Simulation summary

| crystal | space group | system | functional | remark | result | experiment |
|---|---|---|---|---|---|---|
| Heusler-type Mn3Si | - | - | r2SCAN+SOC | - | magnetic moment 0.75 Bohr magnetons per atom | - |
| WYAs3 | No. 11 | - | WC | - | volume per atom 29.4 A^3/atom | - |
| PtAg3Co3Rh | No. 115 | - | MACE-MPA-0 (machine-learned potential) | without LO-TO splitting | highest Γ-point phonon frequency 199 cm-1 | - |
| SnFeMn | No. 62 | - | r2SCAN meta-GGA | doubtful | minimum optical phonon frequency ω_min at the Γ point (imaginary modes negative) 69.72 cm-1 | - |
| MnNb8 | No. 69 | 4 GPa | r2SCAN meta-GGA | - | volume per atom 16.8 A^3/atom | - |
| KrF3 | No. 14 | 0.5 GPa | rVV10 | - | calculated lowest direct bandgap 2.137 eV | - |
| GaAgLa2 | No. 225 | - | HSE06 hybrid DFT | - | density of states within about 0.2 eV of the Fermi energy 0.695 states/eV per atom; average vF 2.712 10⁵ m/s; polycrystalline shear modulus in the Voigt-Reuss-Hill approximation 23.07 GPa; aggregate Young's modulus Y (VRH) 60.33 GPa; elastic tensor component C11 75.16 GPa; elastic tensor component C12 40.86 GPa | - |
| Al3TiHf4 | No. 69 | - | DFT (PBEsol) | - | volume per atom 18.5 A^3/atom | - |
| Co6BSiGe | No. 174 | FM | WC | - | density of states within about 0.2 eV of the Fermi energy 1.050 states/eV per atom; near-EF spin polarization -42.71 %; largest atomic spin magnetic moment 0.906 μ_B | - |
| SnAlFe6C2 | No. 123 | ordered, space group P4/mmm, 67% unlike pairs | PET-OMat-S (machine-learned potential) | - | volume per atom 10.8 A^3/atom | - |
| CuCd2GaSe4 | Pmn21 | - | DFT (PBEsol) | doubtful | absorption index k at 589 nm 0.743 | - |
| wurtzite ZnTe | No. 186 | - | DFT (PBEsol) | without LO-TO splitting | highest Γ-point phonon frequency 184 cm-1 | ZnTe (zinc blende, F-43m): highest zone-centre phonon 177 cm⁻¹ (single crystal, 300 K, off-resonance Raman) |